Computed values

Formula & Space group & System & Method & Result & experimental value \\
\hline
WMoSrBaO$_{6}$ & #99 & superlattice with 1/1 periodicity & PBE & electronic DOS in a window of about ±0.4 eV centered on the Fermi energy 0.357 states/eV per atom & - \\
MoTe$_{2}$ & - & 2D form, bilayer, one layer rotated by 180°, Te at the hollow site & HSE06@PBE & IP 4.9 eV & - \\
CuAu-ordered Ga2AsP & P-4m2 & - & GW (G0W0@PBE) & calculated bandgap 1.3 eV & Ga2AsP (alloy, F-43m): band gap 2.0 eV (300 K) \\
FeCo$_{2}$BSn & #123 & - & PET-OMat-S (machine-learned potential) & shear modulus (VRH average) 91.10 GPa; Young's modulus E in the Hill approximation 232.6 GPa; second-order elastic constant C$_{11}$ 366.1 GPa; second-order elastic constant C$_{12}$ 80.56 GPa; second-order elastic constant C$_{13}$ 78.07 GPa; second-order elastic constant C$_{33}$ 356.5 GPa & - \\